Simulation summary

According to MACE-MPA-0 (a learned potential that was trained on PBE), at its own relaxed structure and not DFT's, Cr2N [P-31m] has a volume of 9.3 Å³ per atom. In experiments on it, the volume is 9.97 Å³/atom (diffraction).
According to rev-vdW-DF2, Sn2P2Se6 [P21/c] has a volume of 25.3 Å³ per atom. In the lab, it shows a volume of 25.23 Å³/atom (diffraction).
At the r²SCAN+rVV10 level, wolframite-type MgWO4 [P2/c] (remark: without LO-TO splitting) shows a maximum zone-center phonon frequency (no LO-TO splitting) of 926 cm^-1. Experiment gives it a highest zone-centre phonon of 916.8 cm⁻¹ (wolframite, 298 K, highest Raman-active mode, Ag; infrared modes not listed, Raman spectroscopy).
According to SCAN, BaH2 [Pnma] has a volume of 18.4 Å³ per atom. Experiment gives it a volume of 18.54 Å³/atom (diffraction).
At the MS2 level, Ni3TeO6 [R3] shows a site-resolved spin magnetic moment of Ni of 1.62 μ_B. As measured, it has an ordered moment of 1.93 μB (for Ni, 1.5 K, neutron powder diffraction).
According to AM05, Bi7O5F11 [C2] has a calculated minimum direct band gap of 4.01 eV. As measured, it has a band gap of 4.05 eV (UV-vis diffuse reflectance).
At the vdW-DF-cx level, EuB6 [Pm-3m] shows a volume of 10.2 Å³ per atom. Measurements on EuB6 (Pm-3m) find a volume of 10.51 Å³/atom (diffraction).
At the PBE level, rhombohedral Sb shows an a-axis length of 4.375 Å and a c-axis length of 11.536 Å. Measurements on it find a = 4.307, c = 11.273 Å (trigonal).
At the vdW-DF-cx level, Ba4Ru3O10 [Cmce] shows a formation energy from the elements of -2.08 eV atom⁻¹.
According to optB88-vdW, K3B6O10Br [R3m] has an a-axis length of 10.157 Å and a c-axis length of 8.803 Å. In the lab, it shows a = 10.125, c = 8.869 Å (296 K, diffraction).
According to r²SCAN, titanite-type CaSi2O5 [C2/c] has a K_0 of 181 GPa. In experiments on it, the bulk modulus is 178.2 GPa (titanite structure, A2/a, isothermal, high-pressure phase, K' fixed at 4, high-pressure X-ray diffraction).
According to HSE06+D3, α-Bi2Mo3O12 (remark: D3 may have made this false) has a calculated minimum direct band gap of 3.78 eV. Measurements on it find a band gap of 2.88 eV.
At the r²SCAN level, MgFe2O4 [Imma] shows a net magnetization of 0.00 Bohr magnetons per atom. Measurements on MgFe2O4 (spinel, Fd-3m) find a saturation moment per atom of 0.157 μB (extrapolated to 0 K).
According to optB86b-vdW, Mn2ZnAs2 [P-3m1] has a volume of 17.5 Å³ per atom. In experiments on Mn2ZnAs2 (P-3m1), the volume is 19.13 Å³/atom (diffraction).
At the r²SCAN+D3 level, SrTa2O6 [Pnma] shows a formation energy from the elements of -3.32 eV atom⁻¹.
At the vdW-DF-cx level, Heusler Co2FeGa shows an a-axis length of 5.651 Å. Experiment gives Co2FeGa (Fm-3m) a = 5.737 Å (298 K).
At the LAK level, B1 NbC shows a longitudinal velocity of sound of 8.76 km s⁻¹, a transverse sound speed c_T of 5.27 km s⁻¹ and a θ_Debye of 767 K. Experiment gives it a Debye temperature of 742 K (from elastic constants, per gram-atom basis, average or preferred value).
At the r²SCAN level, Tl2Cu2SnS4 [Ibam] shows a volume of 23.1 Å³ per atom. When it is measured, the volume is 22.58 Å³/atom (175 K, diffraction).
At the vdW-DF2 level, Heusler Pd2HfAl shows an a-axis length of 6.566 Å. In experiments on it, a = 6.367 Å (295 K, powder X-ray diffraction).
At the r²SCANh level, LaVO4 [P21/c] (remark: the highest polar mode's) shows a TO phonon frequency at Γ of 902 cm^-1.
According to r²SCAN+D4, B2 ScPt has a formation energy from the elements of -1.31 eV atom⁻¹. When it is measured, the formation enthalpy is -209.6 kJ/mol.
At the vdW-DF-cx level, HoCoO3 [Pnma] shows a volume of 10.0 Å³ per atom. In the lab, HoCoO3 (Pnma) shows a volume of 10.27 Å³/atom (diffraction).
According to r²SCAN0, K2Hg(CN)4 [Fd-3m] has a calculated band-gap energy of 8.54 eV.
At the revPBE+D3 level, Tl4Nb2S11 [P-1] (remark: D3 may have made this false; it relaxed far from the starting structure) shows a formation energy from the elements of -0.58 eV atom⁻¹.
According to HSE06+D3, PbCu2O2 [C2/c] has a formation energy from the elements of -0.65 eV atom⁻¹.
At the HSE06 level, RbClO3 [R3m] shows an a-axis length of 6.033 Å and a c-axis length of 9.057 Å. In the lab, RbClO3 (R3m) shows a = 6.089, c = 8.174 Å.
At the B3LYP level, SbSBr [Pnma] (r2SCAN+rVV10 optimized structure) (remark: it relaxed far from the starting structure) shows a calculated minimum direct band gap of 3.00 eV. As measured, SbSBr (Pnma) has an optical gap of 2.2 eV (approximate, light absorption).
At the HSEsol level, chalcopyrite CdSnP2 [I-42d] shows a formation energy from the elements of -0.15 eV atom⁻¹. When CdSnP2 (I-42d) is measured, the formation enthalpy is -89.8 kJ/mol.
According to HSEsol, Cr3Ir [Pm-3n] has an a-axis length of 4.788 Å. Experimentally, it has a = 4.678 Å (A15).
At the vdW-DF2 level, CrSi [P213] shows a volume of 12.8 Å³ per atom. Experimentally, it has a volume of 12.33 Å³/atom (diffraction).
According to optB88-vdW, CsErZnTe3 [Cmcm] (remark: 4f levels left out) has a calculated band-gap energy of 1.34 eV. Experiment gives it a band gap of 2.12 eV (approximate value).
At the r²SCANh level, LiMgPO4 [Pnma] shows a static dielectric constant κ of 7.0. In the lab, it shows a static permittivity of 6.4 (ceramic, sintered at 950 °C).